DFT results

Crystal, Symmetry, System, Theory, Mean atomic volume [A^3/atom], experiment
Li3N, "P6/mmm, #191", -, PET-OMat-S (machine-learned potential), 11.1, volume 11.36 Å³/atom (diffraction)
Al3Cu2, "P-3m1, #164", -, DFT-LDA, 14.2, -
NbZr2TiSi8, Amm2, -, r2SCAN meta-GGA, 15.6, -
Cr2MoN4Nb, "P3m1, #156", "biaxial ε_∥ = +1.5%, (0001) plane", rSCAN, 9.4, -
TiTaSiGe, Pmm2, -2% uniaxial strain along [010], DFT (PBEsol), 15.4, -
MgS4Zn3, "P3m1, #156", "biaxial ε_∥ = -0.75%, (0001) plane", r²SCAN+D3(BJ), 19.8, -
WMo3N4, P2/m, +1% uniaxial strain along [010], PET-MAD-S 1.6 (machine-learned potential), 10.0, -
CaO6PbZr2, "Cmmm, #65", -, DFT (PBEsol), 13.5, -